Simulation summary

formula & symmetry & case & functional & remark & result & observed \\
\hline
KTlAl2F8 & Cmmm & - & RPBE & - & directional harmonic mean hole mass ⟨1/m_h*⟩⁻¹ 1.520 m₀ & - \\
Mg5ZnO6 & #38 & - & rigid-ion Morse (force field) & - & V/N 11 Å^3/atom & - \\
rutile stannic oxide & - & biaxially strained by +1% in the (001) plane & MACE-MPA-0 (machine-learned potential) & - & softest optical mode frequency at q = 0 (negative if unstable) 120.9 cm⁻¹ & - \\
thenardite (anhydrous sodium sulfate) & - & - & PBE+D3(BJ) & - & ρ 2.686 g/cm³; mean nearest-neighbour distance 1.731 angstrom; lattice parameter a 5.856 angstrom; length of lattice vector b 9.745 angstrom; lattice parameter c 12.31 angstrom; average distance from the Na site to its 2 nearest neighbors 2.327 angstrom & density = 2.698 g/cm³ (thenardite), a = 5.86 Å (oF56, on the paper's own axes) \\
KNaSe & #216 & fixed RbNaSe cell & HSE06@PBE & - & computed E_g 2.6 eV & - \\
La2RuScO6 & #225 & - & SevenNet-l3i5 (machine-learned potential) & without LO-TO splitting & highest Γ-point phonon frequency 805 cm⁻¹ & - \\
cubic perovskite BZO & - & starting from the Amm2 structure & DFT-PBEsol & - & ε(0) 75 & static permittivity = 43 (ceramic, at 1 MHz) \\
Au (gold) & - & - & DFT-PBEsol & - & bulk modulus B_0 175 GPa & bulk modulus = 173 GPa \\
La2AgGaSb4 & P-4m2 & - & DFT-PBE & - & V/N 27 Å^3/atom & - \\
Nb8CN7 & #12 & ε_[100] = -1%, uniaxial & DFT (r2SCAN) & - & longest Nb–X distance (X = first-shell neighbor) 2.225 angstrom; average transverse strain 0.257 % & - \\
CoCu3Al8 & C2 & - & MACE-MPA-0 (machine-learned potential) & - & bulk modulus B_0 111 GPa & - \\
L10 CoPt & P4/mmm & no spin & DFT-PBE & - & ρλ product along [001] 3.094 10⁻¹⁶ Ω m²; energy relative to the ferromagnetically initialized state 324.8 meV per Co atom & - \\
InB3N4 & #44 & - & SevenNet-l3i5 (machine-learned potential) & doubtful: it includes the strain energy of another functional's geometry & E_form -0.1 eV per atom & - \\
Al3PAsSb & #156 & - & PET-OMAD-S+D3(BJ) (machine-learned potential) & - & softest optical mode frequency at q = 0 (negative if unstable) 49.83 cm⁻¹ & - \\
Ba2PbWO6 & #87 & fixed Ba2CaWO6 cell & RPBE & - & electron effective mass m* 0.62 m₀ & - \\
Mn3GaN & Pm-3m & spins alternating (111) planes & DFT-PBE & - & ρ 7.476 g/cm³; mean nearest-neighbour distance 2.053 angstrom & - \\
MoMnO4 & #65 & - & DFT-PBE & - & ρ 5.538 g/cm³; mean nearest-neighbour distance 1.959 angstrom; lattice parameter a 6.488 angstrom; length of lattice vector b 6.783 angstrom; lattice parameter c 2.928 angstrom; average distance from the Mo site to its 6 nearest neighbors 1.978 angstrom & MoMnO4 (α, C2/m): density = 4.05 g/cm³ (297 K, pycnometry) \\
Ti2MoNi & #123 & - & DFT-PBEsol & - & E_form -0.3 eV per atom & - \\
Hf3VCN3 & #38 & - & DFT (LDA) & - & electronic density of states near the Fermi level (within about 0.2 eV) 0.431 states/eV per atom; spin polarisation near the Fermi level 3.15 %; maximum local spin moment 0.185 Bohr magnetons & - \\
Pd2Ni5 & #71 & - & MACE-MPA-0 (machine-learned potential) & - & polycrystalline shear modulus in the Voigt-Reuss-Hill approximation 77.74 GPa; Young's modulus (Voigt–Reuss–Hill average) 205.2 GPa; Poisson's ratio (Voigt–Reuss–Hill average) 0.320; polycrystalline P-wave velocity 5.480 km/s; v_t (polycrystal) 2.820 km/s; Debye temperature from elastic wave velocities 407.5 K & - \\
Ti2IrPtSi4 & #6 & biaxially strained by +3% in the (100) plane & DFT (LDA) & - & lattice parameter a 4.919 angstrom; length of lattice vector b 4.047 angstrom; lattice parameter c 5.748 angstrom; ρ 8.645 g/cm³; mean nearest-neighbour distance 2.500 angstrom; shortest Ti–neighbor distance in the first coordination shell 2.549 angstrom & - \\
MnB2 & P6/mmm & - & SCAN & not the ground state & total magnetic moment per atom 0.7 μB per atom & saturation moment per atom = 0.0633 μB (AlB2 type) \\
Mg2TiSiO6 & #146 & - & DFT-PBE & - & directional harmonic mean hole mass ⟨1/m_h*⟩⁻¹ 1.666 m₀ & - \\
Hf3Nb3C4 & #156 & pressurized to 12 GPa & vdW-DF-cx & - & electronic density of states near the Fermi level (within about 0.2 eV) 0.543 states/eV per atom & - \\